Computed values

1. SrBeSi (Immm): r²SCAN+rVV10 volume 21.6 Å³ per atom
2. Mg2Ag2In (R3m): GGA-PBEsol volume 18.9 Å³ per atom
3. BaPb3Ti4O12 (I4mm): HSE volume 13.7 Å³ per atom
4. beta-strontium bromide: r²SCAN+rVV10 volume 33.1 Å³ per atom [measured: SrBr2 (P4/n): volume = 32.22 Å³/atom (diffraction)]
5. thallium niobate (P4mm): vdW-DF-cx volume 13.7 Å³ per atom
6. ScAlSe3 (C2/m): rev-vdW-DF2 volume 24.9 Å³ per atom
7. PdBi (Cm): r²SCAN volume 21.5 Å³ per atom [measured: PdBi (P63/mmc): volume = 22.04 Å³/atom (diffraction)]
8. K4ZnPF3 (P63/mmc): r²SCAN+rVV10 volume 20.4 Å³ per atom
9. tetragonal yttrium pyrogermanate: HSE volume 13.1 Å³ per atom [measured: volume = 13.02 Å³/atom (diffraction)]
10. LaPtP (P63/mmc): r²SCAN volume 21.2 Å³ per atom
11. Ca3H(BH4)2As (P21): r²SCAN volume 12.6 Å³ per atom
12. half-Heusler HfRhSb (F-43m): r²SCAN volume 20.5 Å³ per atom
13. Ag2PbSiS4 (Ama2): r²SCAN volume 22.1 Å³ per atom
14. InSiHSe4 (P2): r²SCAN+rVV10 volume 24.6 Å³ per atom
15. ThIrP (P-6m2): r²SCAN volume 19.9 Å³ per atom
16. Bi(BF4)F2 (P1): r²SCAN volume 13.2 Å³ per atom
17. Ba6Hf5TiO18 (P-3m1): r²SCAN volume 14.2 Å³ per atom
18. RbCu3Cl4 (I222): r²SCAN+rVV10 volume 23.6 Å³ per atom
19. Rh3SBr7 (P3m1): r²SCAN+rVV10 volume 24.1 Å³ per atom
20. iron carbide (P6322): r²SCAN volume 10.2 Å³ per atom [measured: Fe3C (Pnma): volume = 9.69 Å³/atom (240 K, diffraction)]
21. TlBaSe2 (I-42m): r²SCAN+rVV10 volume 29.9 Å³ per atom
22. Na4Ti3OsO12 (Pc): r²SCAN volume 10.9 Å³ per atom
23. Li6NBr3 (Fm-3m): r²SCAN+rVV10 volume 17.7 Å³ per atom [measured: volume = 17.59 Å³/atom (diffraction)]
24. Hf2TaTc2Ir (P4/mmm): GGA-PBEsol volume 16.4 Å³ per atom
25. Mg2Ti3O8 (C2/m): r²SCAN volume 11.0 Å³ per atom
26. TcRh3 (R-3m): r²SCAN volume 13.8 Å³ per atom
27. AlB2-type yttrium diboride: r²SCAN+rVV10 volume 12.1 Å³ per atom [measured: volume = 12.12 Å³/atom (diffraction)]
28. YScS2 (R-3m): r²SCAN volume 19.4 Å³ per atom
29. Hg(CNO)2 (R-3m): r²SCAN+rVV10 volume 15.6 Å³ per atom
30. In2TeSe (R3m): r²SCAN volume 34.1 Å³ per atom
31. LaMg2P2 (P-3m1): r²SCAN+rVV10 volume 22.1 Å³ per atom
32. Rb4PbBr6 (R-3c): r²SCAN+rVV10 volume 37.4 Å³ per atom [measured: volume = 38.41 Å³/atom (diffraction)]